First-principles data

Experiment gives ScAg2In (Fm-3m) a = 6.72 Å (diffraction). r2SCAN gives ScAg2In (space group Fm-3m) a lattice constant a of 6.740 Å.

HSE06 predicts that Cs2CdAsH (space group P21/m) has a lattice constant a of 7.824 Å, a lattice constant b of 4.529 Å, a lattice constant c of 10.60 Å, a density of 4.272 g/cm³, a mean distance to the nearest neighbour of 2.578 Å and a β of the conventional cell of 110.0 °.

r2SCAN predicts that Sr2Au2Ge3 (strontium gold germanide) (space group P2_1/m) has a lattice constant a of 4.642 Å, a lattice constant b of 7.133 Å and a lattice constant c of 10.01 Å.

PBEsol gives gallium at the palladium position (site 2 of 3) in palladium monoselenide (space group P4_2/m) (site fraction 1/16) a lattice constant a of 6.747 Å, a lattice constant c of 6.898 Å, a mean distance from the doped site to its 4 nearest neighbours of 2.600 Å and a change in volume per atom of 0.796 %.

r2SCAN predicts that S substituting for Br (6-fold site) in CsLi2BaBr5 (space group P4/mmm) (1 in 20) has a lattice constant a of 5.321 Å, a lattice constant c of 10.11 Å, a mean distance from the doped site to its 2 nearest neighbours of 2.391 Å and a change in volume per atom of -0.437 %.

r2SCAN predicts that calcium at the yttrium position in hexagonal Y3Ge5 (space group P-62c) (site fraction 1/12) has a lattice constant a of 6.912 Å, a lattice constant c of 8.354 Å, a mean distance from the doped site to its 10 nearest neighbours of 3.152 Å and a change in volume per atom of 0.502 %.

PBEsol gives lanthanum at the plutonium position in intermetallic PuAl2 (space group Fd-3m) (site fraction 1/16) a lattice constant a of 7.690 Å, a mean distance from the doped site to its 16 nearest neighbours of 3.265 Å and a change in volume per atom of 1.182 %.

r2SCAN predicts that chlorine at the bromine position (site 2 of 6) in RbAg3Br6 (rubidium silver bromide) (space group P1) (dopant: Cl, 16.7%) has a lattice constant a of 7.259 Å, a lattice constant b of 7.207 Å, a lattice constant c of 7.361 Å, a mean distance from the doped site to its 2 nearest neighbours of 2.592 Å and a change in volume per atom of -2.957 %.

HSE06 gives tin at the tellurium position in chalcopyrite silver gallium ditelluride (site fraction 1/16) a lattice constant a of 6.376 Å, a lattice constant c of 12.16 Å, a mean distance from the doped site to its 4 nearest neighbours of 2.731 Å and a change in volume per atom of -0.079 %.

HSE06 predicts that iron at the zinc position in wurtzstannite copper zinc silicon selenide (site fraction 1/4) has a lattice constant a of 7.801 Å, a lattice constant b of 6.821 Å, a lattice constant c of 6.485 Å, a mean distance from the doped site to its 4 nearest neighbours of 2.498 Å and a change in volume per atom of 0.187 %.

r2SCAN predicts that Hf substituting for Sc in CaMgScIn (space group F-43m) (1 in 8) has a lattice constant a of 7.382 Å, a mean distance from the doped site to its 8 nearest neighbours of 3.163 Å and a change in volume per atom of -0.591 %.

In the lab, BaNiGe (Pnma) shows a = 5.969, b = 4.195, c = 11.993 Å (orthorhombic anti-SnFCl type, 300 K, Pnma setting, X-ray diffraction, on the paper's own axes). r2SCAN predicts that BaNiGe (barium nickel germanide) (space group Pnma) has a lattice constant a of 6.012 Å, a lattice constant b of 4.177 Å and a lattice constant c of 12.05 Å.

r2SCAN predicts that intermetallic TiNb2Ru6Al3 (space group I4/mmm) has a lattice constant a of 4.328 Å and a lattice constant c of 18.36 Å.

r2SCAN predicts that ordered Ga0.5Al0.5P0.5As0.5 (space group Pmm2) has a lattice constant a of 3.936 Å, a lattice constant b of 3.936 Å and a lattice constant c of 5.563 Å.

r2SCAN gives ordered Hf0.5Zr0.5PtPd2 (space group P4/mmm) a lattice constant a of 3.975 Å, a lattice constant c of 4.044 Å, a density of 14.11 g/cm³, a mean distance to the nearest neighbour of 2.805 Å, a mean distance from Hf to its 12 nearest neighbours of 2.823 Å and a mean distance from Zr to its 12 nearest neighbours of 2.831 Å.

r2SCAN predicts that Y6Al2C (yttrium aluminum carbide) (space group Fm-3m) has a lattice constant a of 9.705 Å, a density of 4.356 g/cm³, a mean distance to the nearest neighbour of 2.618 Å and a shortest distance between two atoms of 2.385 Å.

PBEsol predicts that intermetallic Ti3Co8Al (space group Pmmm) has a lattice constant a of 3.395 Å, a lattice constant b of 3.641 Å, a lattice constant c of 11.00 Å, a density of 7.840 g/cm³, a mean distance to the nearest neighbour of 2.448 Å and a mean distance from Ti to its 12 nearest neighbours of 2.525 Å.

r2SCAN predicts that Nb substituting for V in L10 VIr (space group P4/mmm) (1 in 16) has a lattice constant a of 2.746 Å, a lattice constant c of 3.660 Å, a mean distance from the doped site to its 12 nearest neighbours of 2.757 Å and a change in volume per atom of 1.151 %.

r2SCAN predicts that Ca2HfO4 (space group Pbam) has a lattice constant a of 5.709 Å, a lattice constant b of 9.847 Å and a lattice constant c of 3.263 Å.

r2SCAN predicts that In6NAs5 (space group Cm) has a lattice constant a of 7.223 Å, a lattice constant b of 12.57 Å and a lattice constant c of 7.224 Å.

r2SCAN predicts that zirconium at the copper position (site 2 of 2) in kesterite-type Cu2ZnGeTe4 (site fraction 1/8) has a lattice constant a of 6.109 Å, a lattice constant c of 12.14 Å, a mean distance from the doped site to its 4 nearest neighbours of 2.754 Å and a change in volume per atom of 4.164 %.

r2SCAN predicts that HfIrGe (hafnium iridium germanide) (space group P6_3mc) has a lattice constant a of 4.249 Å, a lattice constant c of 6.588 Å, a density of 14.29 g/cm³, a mean distance to the nearest neighbour of 2.597 Å and a shortest distance between two atoms of 2.531 Å.

r2SCAN predicts that strontium at the potassium position in potassium hexafluoroplatinate(V) (space group R-3m) (dopant: Sr, 25%) has a lattice constant a of 7.410 Å, a lattice constant c of 7.237 Å, a mean distance from the doped site to its 12 nearest neighbours of 2.711 Å and a change in volume per atom of -3.113 %.

HSE06 gives Rb2Cu2HfTe4 (rubidium copper hafnium telluride) (space group C222) a lattice constant a of 6.271 Å, a lattice constant b of 14.97 Å and a lattice constant c of 6.269 Å.